HfTiSiGe (space group #35)
functional: PET-OMAD-S (machine-learned potential)
E_form: -0.5 eV per atom

Bi3La4Sb (space group #221)
functional: PBEsol
E_form: -1.1 eV per atom

Ta2ZrC3 (space group #164)
functional: PET-MAD-S 1.6 (machine-learned potential)
E_form: -0.9 eV per atom

Bi2YO4F (space group #123)
functional: PBEsol
E_form: -2.2 eV per atom

HfZr2C3 (space group I4/mmm)
functional: PBEsol
E_form: -1.0 eV per atom

WNbC (space group #31)
functional: r2SCAN
E_form: -0.4 eV per atom

GaIn2N3 (space group #71)
functional: PET-OMat-S+D3(BJ) (machine-learned potential)
E_form: 0.1 eV per atom

V2TaB6 (space group #166)
functional: PBEsol
E_form: -0.7 eV per atom

A15 GaMo3
functional: PET-OMat-S (machine-learned potential)
E_form: -0.1 eV per atom
lab value: formation enthalpy = -66.4 kJ/mol (powder, high-temperature direct synthesis calorimetry)

WAlCO (space group #156)
functional: LAK
E_form: -0.8 eV per atom

chalcopyrite ZnGeP2
functional: PBE
remark: doubtful: it includes the strain energy of another functional's geometry
E_form: -0.2 eV per atom
lab value: formation enthalpy = -96.7 kJ/mol

GaInScN3 (space group #156)
functional: PBEsol
E_form: -0.7 eV per atom